Computed values

formula & space group & system & method & remark & result & measured \\
\hline
ThZn3Ga & I4mm & - & DFT (r2SCAN) & - & total magnetic moment per atom 0.00 μ_B/atom & - \\
Cu2MnTe2 & F-43m & - & r2SCAN+rVV10 & - & G-modulus 22 GPa; Young's modulus E 60 GPa & - \\
tetragonal scheelite BiVO4 & I41/a & (001) surface & r2SCAN+rVV10 & - & VBM depth below vacuum 7.46 eV & - \\
rhombohedral Zr$_{3}$NbC$_{4}$ & R-3m & F in an interstitial position (F$_{\mathrm{i}}$) & DFT (r2SCAN) & - & difference in total cell magnetic moment (with minus without one interstitial F atom) 0.00 Bohr magnetons & - \\
triclinic La$_{27}$Ir$_{17}$Ga & P1 & - & DFT (r2SCAN) & the magnetic order is undecided & total magnetic moment per atom 0.04 μ_B/atom & - \\
Ti$_{2}$GeC MAX phase & - & (10-10) slab & RPBE & - & adsorption energy of intact H$_{2}$O (RPBE) -0.47 eV & - \\
orthorhombic Li$_{2}$CuO$_{2}$ & Immm & - & r2SCAN+U & - & total magnetic moment per atom 0.00 μ_B/atom & saturation moment per atom 0.198 μB (single crystal, in a saturating field, 1.45 K, pulsed-field magnetization to 60 T) \\
orthorhombic YPd$_{4}$Si$_{2}$ & Pnma & (410) slab & DFT (r2SCAN) & - & r2SCAN energy change on adsorption of N$_{2}$ without dissociation -0.41 eV & - \\
hexagonal Sc$_{3}$Sn & P6$_{3}$/mmc & (10-10) slab & DFT (r2SCAN) & - & surface energy γ 1.17 J m-2 & - \\
cementite (Fe3C) & Pnma & - & DFT (r2SCAN) & - & largest local moment 2.45 Bohr magnetons; saturation magnetisation μ_0M_s 2.11 T; unsigned degree of spin polarisation at E$_{F}$ 42 %; energy gain of the FM state over the most stable alternative spin configuration 130 meV per magnetic atom & saturation magnetisation 1.5 T \\
rhombohedral Ga$_{3}$O$_{3}$N & R-3m & - & DFT (r2SCAN) & - & volume per atom 10.2 Å3/atom & - \\
monoclinic Ag$_{2}$CdSnSeS$_{3}$ & Pc & (010) slab & DFT (r2SCAN) & - & surface energy γ 0.26 J m-2 & - \\